GaAlAsP (R3m, No. 160) | HSE06 | κ<sub>L</sub> along a at room temperature (HSE06, BTE): 53.29 W/(m K) | HSE06-BTE κ<sub>l</sub> ∥ b at room temperature: 53.29 W/(m K) | κ<sub>L</sub> along c at room temperature (HSE06, phonon BTE): 46.96 W/(m K) | Λ<sub>50</sub> at room temperature (phonon BTE, HSE06): 295.1 nm | isotopically pure mean κ<sub>L</sub> at room temperature (HSE06, BTE): 52.58 W/(m K) | fractional four-phonon scattering rate Γ<sub>4</sub>/Γ<sub>tot</sub> of heat-carrying phonons at room temperature from the HSE06 Boltzmann transport equation (BTE): 8.0 %
GdSbTe3 (R3m) | HSE06+D3 (remark: without scattering by spins) | κ<sub>L</sub> along a at room temperature (HSE06, BTE): 3.38 W/(m K) | HSE06-BTE κ<sub>l</sub> ∥ b at room temperature: 3.38 W/(m K) | κ<sub>L</sub> along c at room temperature (HSE06, phonon BTE): 2.11 W/(m K) | BTE-calculated κ<sub>latt</sub> in the direction of easiest heat flow at room temperature (DFT-HSE06): 3.38 W/(m K) | isotopically pure mean κ<sub>L</sub> at room temperature (HSE06, BTE): 2.99 W/(m K)
Ag<sub>2</sub>ZrTe<sub>3</sub> (C2/m, No. 12) | HSE06 | κ<sub>L</sub> along a at room temperature (HSE06, BTE): 0.82 W/(m K) | HSE06-BTE κ<sub>l</sub> ∥ b at room temperature: 1.05 W/(m K) | κ<sub>L</sub> along c at room temperature (HSE06, phonon BTE): 0.69 W/(m K) | Λ<sub>50</sub> at room temperature (phonon BTE, HSE06): 35.7 nm | isotopically pure mean κ<sub>L</sub> at room temperature (HSE06, BTE): 0.86 W/(m K) | fractional four-phonon scattering rate Γ<sub>4</sub>/Γ<sub>tot</sub> of heat-carrying phonons at room temperature from the HSE06 Boltzmann transport equation (BTE): 15.5 %
PtSnTe (P2<sub>1</sub>3, No. 198) | HSE06 | κ<sub>L</sub> along a at room temperature (HSE06, BTE): 11.82 W/(m K) | HSE06-BTE κ<sub>l</sub> ∥ b at room temperature: 11.82 W/(m K) | κ<sub>L</sub> along c at room temperature (HSE06, phonon BTE): 11.82 W/(m K) | Λ<sub>50</sub> at room temperature (phonon BTE, HSE06): 111.3 nm | isotopically pure mean κ<sub>L</sub> at room temperature (HSE06, BTE): 12.11 W/(m K) | fractional four-phonon scattering rate Γ<sub>4</sub>/Γ<sub>tot</sub> of heat-carrying phonons at room temperature from the HSE06 Boltzmann transport equation (BTE): 3.6 %
α-Zr<sub>2</sub>O(PO<sub>4</sub>)<sub>2</sub> | HSE06 | κ<sub>L</sub> along a at room temperature (HSE06, BTE): 4.58 W/(m K) | HSE06-BTE κ<sub>l</sub> ∥ b at room temperature: 8.89 W/(m K) | κ<sub>L</sub> along c at room temperature (HSE06, phonon BTE): 3.46 W/(m K) | Λ<sub>50</sub> at room temperature (phonon BTE, HSE06): 40.2 nm | isotopically pure mean κ<sub>L</sub> at room temperature (HSE06, BTE): 6.07 W/(m K) | fractional four-phonon scattering rate Γ<sub>4</sub>/Γ<sub>tot</sub> of heat-carrying phonons at room temperature from the HSE06 Boltzmann transport equation (BTE): 17.3 % [experiment: Zr2O(PO4)2 (β, Cmce): thermal conductivity 4.01 W/(m K) (ceramic, 298 K, about 96% dense)]
GePN<sub>3</sub> (P2<sub>1</sub>, No. 4) | HSE06 | κ<sub>L</sub> along a at room temperature (HSE06, BTE): 56.66 W/(m K) | HSE06-BTE κ<sub>l</sub> ∥ b at room temperature: 65.83 W/(m K) | κ<sub>L</sub> along c at room temperature (HSE06, phonon BTE): 52.75 W/(m K) | Λ<sub>50</sub> at room temperature (phonon BTE, HSE06): 390.5 nm | isotopically pure mean κ<sub>L</sub> at room temperature (HSE06, BTE): 60.84 W/(m K) | fractional four-phonon scattering rate Γ<sub>4</sub>/Γ<sub>tot</sub> of heat-carrying phonons at room temperature from the HSE06 Boltzmann transport equation (BTE): 3.3 %
CaNiSi2O6 (C2/c) | HSE06 (remark: without scattering by spins) | κ<sub>L</sub> along a at room temperature (HSE06, BTE): 5.92 W/(m K) | HSE06-BTE κ<sub>l</sub> ∥ b at room temperature: 5.36 W/(m K) | κ<sub>L</sub> along c at room temperature (HSE06, phonon BTE): 9.64 W/(m K) | isotopically pure mean κ<sub>L</sub> at room temperature (HSE06, BTE): 7.09 W/(m K) | BTE-calculated κ<sub>latt</sub> in the direction of easiest heat flow at room temperature (DFT-HSE06): 9.83 W/(m K)
ZnInAsTe (R3m, No. 160) | HSE06 | κ<sub>L</sub> along a at room temperature (HSE06, BTE): 13.29 W/(m K) | HSE06-BTE κ<sub>l</sub> ∥ b at room temperature: 13.29 W/(m K) | κ<sub>L</sub> along c at room temperature (HSE06, phonon BTE): 10.90 W/(m K) | Λ<sub>50</sub> at room temperature (phonon BTE, HSE06): 226.8 nm | isotopically pure mean κ<sub>L</sub> at room temperature (HSE06, BTE): 12.70 W/(m K) | fractional four-phonon scattering rate Γ<sub>4</sub>/Γ<sub>tot</sub> of heat-carrying phonons at room temperature from the HSE06 Boltzmann transport equation (BTE): 12.5 %
scheelite-type BaMoO<sub>4</sub> (I4<sub>1</sub>/a, No. 88) | HSE06 | κ<sub>L</sub> along a at room temperature (HSE06, BTE): 2.28 W/(m K) | HSE06-BTE κ<sub>l</sub> ∥ b at room temperature: 2.28 W/(m K) | κ<sub>L</sub> along c at room temperature (HSE06, phonon BTE): 1.90 W/(m K) | Λ<sub>50</sub> at room temperature (phonon BTE, HSE06): 10.9 nm | isotopically pure mean κ<sub>L</sub> at room temperature (HSE06, BTE): 2.17 W/(m K) | fractional four-phonon scattering rate Γ<sub>4</sub>/Γ<sub>tot</sub> of heat-carrying phonons at room temperature from the HSE06 Boltzmann transport equation (BTE): 12.7 %
CsNiAsO4 (R-3) | HSE06 (remark: without scattering by spins) | κ<sub>L</sub> along a at room temperature (HSE06, BTE): 4.29 W/(m K) | HSE06-BTE κ<sub>l</sub> ∥ b at room temperature: 4.29 W/(m K) | κ<sub>L</sub> along c at room temperature (HSE06, phonon BTE): 1.14 W/(m K) | isotopically pure mean κ<sub>L</sub> at room temperature (HSE06, BTE): 3.25 W/(m K) | BTE-calculated κ<sub>latt</sub> in the direction of easiest heat flow at room temperature (DFT-HSE06): 4.29 W/(m K)
Ca2Sn3O8 (C2/m) | HSE06 | κ<sub>L</sub> along a at room temperature (HSE06, BTE): 7.86 W/(m K) | HSE06-BTE κ<sub>l</sub> ∥ b at room temperature: 11.17 W/(m K) | κ<sub>L</sub> along c at room temperature (HSE06, phonon BTE): 12.58 W/(m K) | Λ<sub>50</sub> at room temperature (phonon BTE, HSE06): 64.7 nm | isotopically pure mean κ<sub>L</sub> at room temperature (HSE06, BTE): 10.41 W/(m K) | fractional four-phonon scattering rate Γ<sub>4</sub>/Γ<sub>tot</sub> of heat-carrying phonons at room temperature from the HSE06 Boltzmann transport equation (BTE): 3.2 %
BaTb<sub>2</sub>O<sub>4</sub> (Pnma, No. 62) | HSE06 | κ<sub>L</sub> along a at room temperature (HSE06, BTE): 3.60 W/(m K) | HSE06-BTE κ<sub>l</sub> ∥ b at room temperature: 7.82 W/(m K) | κ<sub>L</sub> along c at room temperature (HSE06, phonon BTE): 3.16 W/(m K) | Λ<sub>50</sub> at room temperature (phonon BTE, HSE06): 30.6 nm | isotopically pure mean κ<sub>L</sub> at room temperature (HSE06, BTE): 4.88 W/(m K) | fractional four-phonon scattering rate Γ<sub>4</sub>/Γ<sub>tot</sub> of heat-carrying phonons at room temperature from the HSE06 Boltzmann transport equation (BTE): 6.6 %
SrCuF4 (I4/mcm) | HSE06 (remark: without scattering by spins) | κ<sub>L</sub> along a at room temperature (HSE06, BTE): 3.49 W/(m K) | HSE06-BTE κ<sub>l</sub> ∥ b at room temperature: 3.49 W/(m K) | κ<sub>L</sub> along c at room temperature (HSE06, phonon BTE): 3.64 W/(m K) | isotopically pure mean κ<sub>L</sub> at room temperature (HSE06, BTE): 3.54 W/(m K) | BTE-calculated κ<sub>latt</sub> in the direction of easiest heat flow at room temperature (DFT-HSE06): 3.64 W/(m K)
Ca<sub>2</sub>VO<sub>3</sub> (P-3m1, No. 164) | HSE06 (remark: without scattering by spins) | κ<sub>L</sub> along a at room temperature (HSE06, BTE): 24.27 W/(m K) | HSE06-BTE κ<sub>l</sub> ∥ b at room temperature: 24.27 W/(m K) | κ<sub>L</sub> along c at room temperature (HSE06, phonon BTE): 21.83 W/(m K) | isotopically pure mean κ<sub>L</sub> at room temperature (HSE06, BTE): 24.12 W/(m K) | BTE-calculated κ<sub>latt</sub> in the direction of easiest heat flow at room temperature (DFT-HSE06): 24.27 W/(m K)
CdP2 (Pna21) | HSE06 | κ<sub>L</sub> along a at room temperature (HSE06, BTE): 9.74 W/(m K) | HSE06-BTE κ<sub>l</sub> ∥ b at room temperature: 9.68 W/(m K) | κ<sub>L</sub> along c at room temperature (HSE06, phonon BTE): 11.11 W/(m K) | Λ<sub>50</sub> at room temperature (phonon BTE, HSE06): 356.1 nm | isotopically pure mean κ<sub>L</sub> at room temperature (HSE06, BTE): 10.39 W/(m K) | fractional four-phonon scattering rate Γ<sub>4</sub>/Γ<sub>tot</sub> of heat-carrying phonons at room temperature from the HSE06 Boltzmann transport equation (BTE): 8.1 % [experiment: CdP2 (P43212): thermal conductivity 15 W/(m K) (single crystal, 300 K)]
AgZn2InS4 (I-42m) | HSE06 | κ<sub>L</sub> along a at room temperature (HSE06, BTE): 5.03 W/(m K) | HSE06-BTE κ<sub>l</sub> ∥ b at room temperature: 5.03 W/(m K) | κ<sub>L</sub> along c at room temperature (HSE06, phonon BTE): 4.79 W/(m K) | Λ<sub>50</sub> at room temperature (phonon BTE, HSE06): 112.4 nm | isotopically pure mean κ<sub>L</sub> at room temperature (HSE06, BTE): 5.01 W/(m K) | fractional four-phonon scattering rate Γ<sub>4</sub>/Γ<sub>tot</sub> of heat-carrying phonons at room temperature from the HSE06 Boltzmann transport equation (BTE): 26.8 %
alpha-V<sub>2</sub>O<sub>5</sub> | HSE06+D3 | κ<sub>L</sub> along a at room temperature (HSE06, BTE): 10.49 W/(m K) | HSE06-BTE κ<sub>l</sub> ∥ b at room temperature: 6.40 W/(m K) | κ<sub>L</sub> along c at room temperature (HSE06, phonon BTE): 2.69 W/(m K) | fractional four-phonon scattering rate Γ<sub>4</sub>/Γ<sub>tot</sub> of heat-carrying phonons at room temperature from the HSE06 Boltzmann transport equation (BTE): 16.8 % | BTE-calculated κ<sub>latt</sub> in the direction of easiest heat flow at room temperature (DFT-HSE06): 10.49 W/(m K) | Λ<sub>50</sub> at room temperature (phonon BTE, HSE06): 14.5 nm [experiment: thermal conductivity 4.4 W/(m K) (298 K)]
Cs<sub>2</sub>PtC<sub>2</sub> (P-3m1, No. 164) | HSE06 | κ<sub>L</sub> along a at room temperature (HSE06, BTE): 1.02 W/(m K) | HSE06-BTE κ<sub>l</sub> ∥ b at room temperature: 1.02 W/(m K) | κ<sub>L</sub> along c at room temperature (HSE06, phonon BTE): 15.59 W/(m K) | Λ<sub>50</sub> at room temperature (phonon BTE, HSE06): 21.6 nm | isotopically pure mean κ<sub>L</sub> at room temperature (HSE06, BTE): 5.91 W/(m K) | fractional four-phonon scattering rate Γ<sub>4</sub>/Γ<sub>tot</sub> of heat-carrying phonons at room temperature from the HSE06 Boltzmann transport equation (BTE): 21.1 %
trirutile MgSb<sub>2</sub>O<sub>6</sub> | HSE06 | κ<sub>L</sub> along a at room temperature (HSE06, BTE): 26.97 W/(m K) | HSE06-BTE κ<sub>l</sub> ∥ b at room temperature: 26.97 W/(m K) | κ<sub>L</sub> along c at room temperature (HSE06, phonon BTE): 32.08 W/(m K) | Λ<sub>50</sub> at room temperature (phonon BTE, HSE06): 104.4 nm | isotopically pure mean κ<sub>L</sub> at room temperature (HSE06, BTE): 29.15 W/(m K) | fractional four-phonon scattering rate Γ<sub>4</sub>/Γ<sub>tot</sub> of heat-carrying phonons at room temperature from the HSE06 Boltzmann transport equation (BTE): 2.5 %
stannite-type Cu<sub>2</sub>CdSnS<sub>4</sub> | HSE06 | κ<sub>L</sub> along a at room temperature (HSE06, BTE): 6.75 W/(m K) | HSE06-BTE κ<sub>l</sub> ∥ b at room temperature: 6.75 W/(m K) | κ<sub>L</sub> along c at room temperature (HSE06, phonon BTE): 5.80 W/(m K) | Λ<sub>50</sub> at room temperature (phonon BTE, HSE06): 172.0 nm | isotopically pure mean κ<sub>L</sub> at room temperature (HSE06, BTE): 6.50 W/(m K) | fractional four-phonon scattering rate Γ<sub>4</sub>/Γ<sub>tot</sub> of heat-carrying phonons at room temperature from the HSE06 Boltzmann transport equation (BTE): 21.0 %
SrTb<sub>2</sub>O<sub>4</sub> (Pnma, No. 62) | HSE06 | κ<sub>L</sub> along a at room temperature (HSE06, BTE): 2.28 W/(m K) | HSE06-BTE κ<sub>l</sub> ∥ b at room temperature: 5.85 W/(m K) | κ<sub>L</sub> along c at room temperature (HSE06, phonon BTE): 2.21 W/(m K) | Λ<sub>50</sub> at room temperature (phonon BTE, HSE06): 18.3 nm | isotopically pure mean κ<sub>L</sub> at room temperature (HSE06, BTE): 3.46 W/(m K) | fractional four-phonon scattering rate Γ<sub>4</sub>/Γ<sub>tot</sub> of heat-carrying phonons at room temperature from the HSE06 Boltzmann transport equation (BTE): 13.0 %
BiMg<sub>2</sub>InN<sub>4</sub> (Pmn2<sub>1</sub>, No. 31) | HSE06 | κ<sub>L</sub> along a at room temperature (HSE06, BTE): 58.68 W/(m K) | HSE06-BTE κ<sub>l</sub> ∥ b at room temperature: 34.71 W/(m K) | κ<sub>L</sub> along c at room temperature (HSE06, phonon BTE): 41.41 W/(m K) | Λ<sub>50</sub> at room temperature (phonon BTE, HSE06): 304.9 nm | isotopically pure mean κ<sub>L</sub> at room temperature (HSE06, BTE): 45.84 W/(m K) | four-phonon contribution to the total scattering rate of heat-carrying phonons at room temperature (HSE06): 3.94 %
Al<sub>4</sub>TiO<sub>8</sub> (C2/m, No. 12) | HSE06 | κ<sub>L</sub> along a at room temperature (HSE06, BTE): 11.26 W/(m K) | HSE06-BTE κ<sub>l</sub> ∥ b at room temperature: 30.80 W/(m K) | κ<sub>L</sub> along c at room temperature (HSE06, phonon BTE): 14.52 W/(m K) | Λ<sub>50</sub> at room temperature (phonon BTE, HSE06): 36.1 nm | isotopically pure mean κ<sub>L</sub> at room temperature (HSE06, BTE): 19.26 W/(m K) | fractional four-phonon scattering rate Γ<sub>4</sub>/Γ<sub>tot</sub> of heat-carrying phonons at room temperature from the HSE06 Boltzmann transport equation (BTE): 4.9 %
beta-Y<sub>2</sub>Si<sub>2</sub>O<sub>7</sub> (C2/m, No. 12) | HSE06 | κ<sub>L</sub> along a at room temperature (HSE06, BTE): 11.57 W/(m K) | HSE06-BTE κ<sub>l</sub> ∥ b at room temperature: 7.36 W/(m K) | κ<sub>L</sub> along c at room temperature (HSE06, phonon BTE): 9.15 W/(m K) | Λ<sub>50</sub> at room temperature (phonon BTE, HSE06): 52.4 nm | isotopically pure mean κ<sub>L</sub> at room temperature (HSE06, BTE): 9.37 W/(m K) | fractional four-phonon scattering rate Γ<sub>4</sub>/Γ<sub>tot</sub> of heat-carrying phonons at room temperature from the HSE06 Boltzmann transport equation (BTE): 13.0 % [experiment: thermal conductivity 6.3 W/(m K) (polycrystal, 295 K, steady-state thermoreflectance), thermal conductivity 5.4 W/(m K) (295 K)]